Calculated properties

* (012)-oriented orthorhombic TmYPd surface (No. 62): r²SCAN WF 3.17 eV
* orthorhombic SrCaSn (No. 62), no spin: r²SCAN average volume per atom 34.2 A^3/atom; vs expt.: SrCaSn (Pnma): volume = 35.12 Å³/atom (diffraction)
* Ag2SiO3 (P212121): a fit to the RPA's screening (on r²SCAN's bands) reciprocal screening length 1.40 Å⁻¹
* (112)-oriented tetragonal Tl4PbTe3 surface (No. 140): r²SCAN (remark: perhaps lowered by a distortion) surface energy 0.22 J/m2
* trigonal Mg3HfCu8 (No. 156), H in an interstitial position (H_i): revTPSS (remark: in a cell of 12 atoms) binding energy (BE) of one additional H atom -0.25 eV, excess volume of the cell with one added H atom over the pristine cell 2.5 Å^3
* orthorhombic InPO4 (indium phosphate) (No. 62): HSE06 magnetic moment 0.00 μB/atom
* rhombohedral Pb3SnTe4 (No. 166): the study of doping limits (r²SCAN+rVV10, against HSE06's band edges) p-type pinning energy relative to the VBM -0.30 eV, n-type pinning energy below the CBM 0.29 eV
* Fe6Ga (R-3m), (10-14) surface: r²SCAN surface energy 2.32 J/m2
* trigonal LiNb2Te4 (No. 156): r²SCAN magnetic moment 0.04 μB/atom
* Ti3GaN (Pm-3m), (100) surface: RPBE Ead of H using RPBE -0.548 eV
* trigonal Cs2SnSb2S6 (No. 147): HSE06 calculated Eg (direct) 2.09 eV, calculated band gap including spin-orbit coupling 1.90 eV
* triclinic Sr4Hf3SnO12 (No. 2): r²SCAN magnetic moment 0.00 μB/atom